[r2SCAN+rVV10] Zn2Ba3Sb2Te2 (R-3m, #166): V/N = 34.8 A^3/atom
[r2SCAN+rVV10] FeNiO2F (P-1, #2): V/N = 10.2 A^3/atom
[DFT (r2SCAN)] CdMg2Sb2 (P3m1, #156): V/N = 26.4 A^3/atom
[DFT (r2SCAN)] CsCl-type ZnY: V/N = 22.7 A^3/atom; vs experimental value: volume = 22.56 Å³/atom (diffraction)
[DFT (r2SCAN)] Ir13Ta3P2 (P4/mmm, #123): V/N = 14.7 A^3/atom
[DFT (r2SCAN)] AcLu2LaTe6 (Amm2, #38): V/N = 33.8 A^3/atom
[rev-vdW-DF2] PtTi2H2 (I4/mmm, #139): V/N = 10.3 A^3/atom
[r2SCAN+rVV10] Cd3GaSb3 (P21/c): V/N = 29.5 A^3/atom
[r2SCAN+rVV10] SnTl4Se3S (P-1, #2): V/N = 30.6 A^3/atom
[r2SCAN+rVV10] BiBaLi (P63/mmc, #194): V/N = 33.0 A^3/atom
[r2SCAN+U] CaVF5 (C2/c): V/N = 14.5 A^3/atom
[DFT (PBE)] K2SiAs2 (Ibam, #72): V/N = 30.5 A^3/atom
[DFT (r2SCAN)] Tc4Zr4Si7 (I4/mmm, #139): V/N = 15.8 A^3/atom
[r2SCANh] barium orthothiosilicate (Pnma, #62): V/N = 31.9 A^3/atom
[r2SCAN+U] WFeMg2O6 (R32, #155): V/N = 10.8 A^3/atom
[r2SCAN+rVV10] LaAsTe (Pnma, #62): V/N = 28.7 A^3/atom; vs experimental value: volume = 28.05 Å³/atom (153 K, diffraction)
[r2SCAN+U] Mo5Li4F19 (C2/m, #12): V/N = 12.2 A^3/atom
[r2SCANh] wurtz-stannite MgCu2SiS4: V/N = 18.7 A^3/atom; vs experimental value: volume = 18.83 Å³/atom (293 K, diffraction)
[r2SCAN+U+rVV10] TiFe2Cl6 (C2/m, #12): V/N = 22.0 A^3/atom
[r2SCAN+U] Rb2CoO3 (C2/m): V/N = 19.6 A^3/atom
[DFT (r2SCAN)] La2AgIn (P4/mmm): V/N = 29.4 A^3/atom
[DFT (PBE)] MgHf2Ta4Rh4 (R-3m): V/N = 17.1 A^3/atom
[r2SCAN+rVV10] thallium antimony disulfide (P-1, #2): V/N = 26.8 A^3/atom
[r2SCAN+rVV10] lithium zinc arsenide (P4/nmm, #129): V/N = 17.1 A^3/atom